First-principles data

Formula	Space group	Case	measured	Method	Remark	Result
iron zinc oxide FeZnO2	P-6m2	-	-	vdW-DF-cx	not the ground state	total magnetic moment per atom 1.01 μB per atom
strontium titanium tin oxide Sr2TiSnO6	P4/mcc	-	-	LDA	doubtful: it includes the strain energy of another functional's geometry	ΔHf -3.08 eV per atom
Ag-Cu-Al compound AgCuAl2	Pmm2	+4.5% uniaxial deformation along [001], cell otherwise fixed	-	PBE+D4	-	theoretical VBM–CBM gap 0.00 eV
GeBiSbS4	I-4m2	-	-	PBE	-	volume 24.2 Å^3/atom
lanthanum yttrium niobium oxide LaYNb2O8	C2	-	-	PBE	-	theoretical direct band gap 3.723 eV
strontium iron fluoride Sr2Fe2F9	P21	-	-	r2SCAN	-	highest spin moment of any atom 4.160 μ_B
elpasolite Cs2LiLaCl6	-	-	-	RPBE	-	theoretical VBM–CBM gap 4.33 eV
FeCo	Imma	-	FeCo (Pm-3m): volume 11.66 Å³/atom (diffraction)	MACE-MPA-0 (machine-learned potential)	-	volume 11.6 Å^3/atom
gallium scandium oxide Ga3ScO6	R3	-	-	GW (G0W0 from PBE)	-	theoretical direct band gap 4.744 eV
CdHgSe2	P3m1	-	-	r2SCAN+rVV10	doubtful: so small a gap may close between the k-points	theoretical VBM–CBM gap 0.05 eV
scandium indium nitride Sc2InN3	Immm	-	-	LDA	-	theoretical direct band gap 1.531 eV
cubic BaZrO3	-	R3m symmetry prior to optimization	formation enthalpy -1780 kJ/mol (298 K, Barin's thermochemical tables)	MACE-MPA-0 (machine-learned potential)	-	ΔHf -3.38 eV per atom
Pd-Ni compound Pd3Ni4	R3m	FM ordering	-	PBEsol	-	a 2.622 Å; c 43.69 Å; density 10.61 g/cm³; average nearest-neighbour interatomic distance 2.519 Å
hafnium molybdenum nitride HfMoN2	P-6m2	-	-	PBEsol	doubtful: it includes the strain energy of another functional's geometry	ΔHf -1.23 eV per atom
spinel Ni3O4	-	-	-	PBEsol	-	a 8.012 Å; density 6.200 g/cm³; average nearest-neighbour interatomic distance 1.891 Å; smallest first-neighbour distance of oxygen 1.877 Å; d_max from O to its first coordination shell 1.924 Å
L12 Zr3Al	-	-	Young's modulus 135 GPa (L1_2)	PBE	-	N(E) within ~0.2 eV of EF 0.726 states/eV per atom; G_Hill 55.77 GPa; VRH-averaged elastic modulus E 141.1 GPa; elastic constant C11 148.3 GPa; elastic constant C12 75.65 GPa; elastic constant C44 74.36 GPa